First-principles data

Task: estimate the r2SCANh result for tetragonal K2Ce(PO4)2 in I41/amd.
Answer: calculated band-gap energy 2.77 eV
When K2Ce(PO4)2 (P21/c) is measured, the band gap is 2.46 eV (optical absorption).

Q: What does DFT-LDA give for hexagonal SmPd2Al3 in P6/mmm?
A: The a-axis length is 5.334 angstrom and the unit cell dimension c is 4.150 angstrom.
In experiments on it, a = 5.413, c = 4.2 Å (diffraction).

Task: estimate the GGA-PBEsol result for beta-silicon carbide.
Answer: low-frequency dielectric constant 10.4
Experimentally, SiC (F-43m) has a static permittivity of 10 (3C).

Task: estimate the GGA-PBE result for antiperovskite tetrairon nitride.
Answer: formation energy per atom -0.03 eV/atom
Measurements on Fe4N (Pm-3m) find a formation enthalpy of -2.5 kcal/mol (298 K).

Q: What does r2SCAN+D4 give for MoPt2-type VPt2 in Immm?
A: The mean atomic volume is 14.4 Å³ per atom.
Experimentally, it has a volume of 14.39 Å³/atom (diffraction).

Task: estimate the GGA-PBE result for orthorhombic SrSn2Se4 in Fdd2.
Answer: mean atomic volume 31.3 Å³ per atom
Measurements on it find a volume of 28.99 Å³/atom (293 K, diffraction).

Q: What does PBE0 give for Tl in P63/mmc?
A: The K_0 is 33 GPa.
In the lab, it shows a bulk modulus of 35.9 GPa (300 K).

Task: estimate the HSE06+D3 result for monoclinic Pb2VO2(SeO3)2Cl in P21.
Answer: formation energy per atom -1.35 eV/atom

Q: What does optB88-vdW give for eta-carbide-type Ti4Ni2O?
A: The net magnetization is 0.10 μB per atom.

Q: What does MS2 give for 2H-molybdenum diselenide?
A: The single-crystal elastic constant C33 is 11.8 GPa, the single-crystal elastic constant C44 is 6.5 GPa and the single-crystal elastic constant C66 is 66.3 GPa.
When it is measured, the C33 is 54.9 GPa (femtosecond pump-probe), the C44 is 17.75 GPa (Raman spectroscopy) and the C66 is 71 GPa (single crystal, micro-Brillouin light scattering).

Q: What does HSE06+D3 give for chalcopyrite LiGaTe2 in I-42d?
A: The calculated E_g (direct) is 2.83 eV.
Experiment gives it a band gap of 2.41 eV.

Task: estimate the PBEsol-1/2 result for tetragonal CuFeSe2 (copper iron selenide) in P-42m (on the r2SCAN structure).
Answer: calculated E_g (direct) 0.72 eV